Calculated properties

DFT (PBE) gives LaPdGa$_{6}$ in P4/mmm (-3.6% biaxial strain in (110), no Poisson relaxation) a calculated VBM–CBM gap of 0.0 eV.
As measured, BaTiO3 (Pm-3m) has a volume of 13.61 Å³/atom (diffraction). PET-OMat-S (machine-learned potential) predicts that cubic barium titanate has a mean atomic volume of 13 Å³ per atom.
DFT (r2SCAN) predicts that HfTiV$_{2}$Si$_{4}$ in Pm has a calculated density of 6.313 g/cm³, an average nearest-neighbor distance of 2.461 Å, a lattice constant a of 4.955 Å, a b of 3.656 Å, a c lattice constant of 6.398 Å and a β (conventional cell) of 90.53 deg.
When unstrained KBSi2O6 (P212121) is measured, the volume is 12.23 Å³/atom (diffraction). DFT (r2SCAN) predicts that lisitsynite (KBSi$_{2}$O$_{6}$) (-3% uniaxial strain parallel to [001]) has a mean atomic volume of 12 Å³ per atom.